compound  space group  measured  functional  remark  result
rock-salt aluminum arsenide  -  AlAs (zinc blende, F-43m): highest zone-centre phonon = 363 cm⁻¹ (Raman)  GFN1-xTB (tight binding)  without LO-TO splitting  top zone-centre optical mode 231 cm-1
monoclinic ZrO2  P21/c  formation enthalpy = -261.5 kcal/mol (monoclinic, 298 K)  r²SCAN  -  heat of formation -3.75 eV/atom